Calculated properties

Calculations on GdSiBO5 [P21/c] with HSE yield a calculated VBM–CBM gap of 6.84 eV. With G0W0 with spin-orbit coupling, we obtain for monoclinic Hf(TeO3)2 [P21/c, No. 14] a calculated VBM–CBM gap of 5.21 eV. With HSE, we obtain for monoclinic ordered In0.75Ga0.25S [Pm, No. 6] a calculated VBM–CBM gap of 2.14 eV. With HSE, we obtain for orthorhombic MgSb2Se2S2 [Pnma, No. 62] a calculated VBM–CBM gap of 1.74 eV. With HSE, we obtain for monoclinic MnSiP5 [Cm, No. 8] a calculated VBM–CBM gap of 1.07 eV. Calculations on trigonal Rb7Hf2Re3O12(BO3)4 [P3, No. 143] with HSE yield a calculated VBM–CBM gap of 1.20 eV. Calculations on orthorhombic sodium indium sulfide (NaIn3S5) [Pbam, No. 55] with HSE yield a calculated VBM–CBM gap of 2.21 eV. Calculations on orthorhombic Li3AuZnAlAs3 [C2221, No. 20] with r²SCAN yield a calculated VBM–CBM gap of 0.72 eV. With DD-RSH-CAM with spin-orbit coupling, we obtain for orthorhombic GaHf2SbO8 [Immm, No. 71] a calculated VBM–CBM gap of 5.17 eV. With DD-r2SCANH, we obtain for Al2SiO5 [I41/amd] a calculated VBM–CBM gap of 9.70 eV. In experiments on Al2SiO5 (Pnma), the band gap is 9.1 eV (single crystal, XPS valence edge plus core-level electron energy loss onset). With HSE, we obtain for trigonal neodymium scandium indium oxide (Nd2ScInO6) [P31m, No. 157] (remark: 4f levels left out) a calculated VBM–CBM gap of 4.19 eV. With HSE, we obtain for orthorhombic calcium zinc arsenide (Ca2ZnAs2) [Cmc21, No. 36] a calculated VBM–CBM gap of 1.59 eV. Calculations on orthorhombic thallium silver aluminum fluoride (TlAgAlF7) [Imma, No. 74] with HSE yield a calculated VBM–CBM gap of 2.69 eV. Calculations on tetragonal hafnium cobalt copper antimonide (Hf3Co2Cu2Sb4) [P-4m2, No. 115] with r²SCAN yield a calculated VBM–CBM gap of 0.31 eV. With r²SCAN, we obtain for rhombohedral YInTeSe [R3m, No. 160] a calculated VBM–CBM gap of 0.68 eV. Calculations on orthorhombic Ba7Cd2Zn4Hf4O21 [Cmmm, No. 65] with DD-RSH-CAM with spin-orbit coupling yield a calculated VBM–CBM gap of 2.47 eV. Calculations on rhombohedral scandium iridium oxide (Sc6IrO12) [R-3, No. 148] with HSE yield a calculated VBM–CBM gap of 2.11 eV. With r2SCAN+U, we obtain for tetragonal VSbO4 [I41md, No. 109] a calculated VBM–CBM gap of 0.67 eV. With r²SCAN, we obtain for zinc blende HgSe [F-43m, No. 216] a calculated VBM–CBM gap of 0.00 eV. In the lab, HgSe (F-43m) shows a band gap of 0.0 eV (zero-gap material). Calculations on SrCaBr2F2 [P4mm] with r2SCAN+rVV10 yield a calculated VBM–CBM gap of 5.64 eV. With HSE, we obtain for orthorhombic potassium silver aluminum arsenide (K2AgAlAs2) [Cmce, No. 64] a calculated VBM–CBM gap of 1.30 eV. With r2SCAN+U, we obtain for orthorhombic cesium manganese oxide (Cs2MnO4) [Pnma, No. 62] a calculated VBM–CBM gap of 0.43 eV. With r²SCAN, we obtain for orthorhombic intermetallic WRu2 [Pnma, No. 62] a calculated VBM–CBM gap of 0.00 eV. Calculations on tetragonal Al4SiTe4 [I-4, No. 82] with HSEsol yield a calculated VBM–CBM gap of 2.10 eV. Calculations on cubic Nd2Ge2O7 [Fd-3m, No. 227] with HSE (remark: 4f levels left out) yield a calculated VBM–CBM gap of 4.32 eV. With HSE, we obtain for cubic K4Tl4Al6Si6O24ClF [P23, No. 195] a calculated VBM–CBM gap of 5.25 eV. Calculations on Ti3Sn7O20 [Cmmm] with DD-r2SCANH with spin-orbit coupling yield a calculated VBM–CBM gap of 4.40 eV. Calculations on Mn3Ta2O8 [I41/a] with HSE yield a calculated VBM–CBM gap of 3.71 eV. Calculations on cubic Si2C3H6 [Fd-3m, No. 227] with HSE yield a calculated VBM–CBM gap of 3.70 eV. Calculations on trigonal TaCu3Po4 [P3m1, No. 156] with HSE yield a calculated VBM–CBM gap of 0.00 eV. Calculations on triclinic CuGeF6 [P-1, No. 2] with r2SCAN+U yield a calculated VBM–CBM gap of 2.97 eV. Calculations on orthorhombic Sc2SeS2 [Immm, No. 71] with r²SCAN yield a calculated VBM–CBM gap of 1.57 eV.